Computed values

crystal  symmetry  system  theory  result  measured
NaBaIrH6  F-43m  -  revTPSS  volume 12.9 Å³ per atom  -
Hf2WAl3  R-3m  -  HSE06 hybrid DFT  bulk modulus 154 GPa  -
AgAuBr2Cl2  P-1  ε_biax = -4.5% in the (001) plane  PET-MAD-S 1.6+D3(BJ) (machine-learned potential)  energy relative to the unstrained cell 7.837 meV/atom; mean in-plane stress, positive in tension -1.147 GPa  -
LaAuO2  R-3m  ε_biax = +1.5% in the (0001) plane  BLYP  energy relative to the unstrained cell 4.414 meV/atom; mean in-plane stress, positive in tension 2.056 GPa  -
KAg3ZrSe4  P-43m  ε_[110] = -0.8%, uniaxial  HSE06 hybrid DFT  volume 30.8 Å³ per atom  -
SiO2  C2  ε_[100] = +0.75%, uniaxial  DFT (PBEsol)  volume 17.2 Å³ per atom  unstrained SiO2 (P3221): volume 12.56 Å³/atom (diffraction)
PtCu2Al3  Cmmm  -  MACE-MPA-0 (machine-learned potential)  lowest optical phonon at the zone centre (negative if imaginary) 82.47 cm⁻¹  -
InGaN2  Pmn21  -  PET-MAD-S 1.6 (machine-learned potential)  mean lattice thermal conductivity at 300 K 61.82 W/(m K); mean lattice thermal conductivity at 300 K with a single isotope of each element 65.20 W/(m K)  -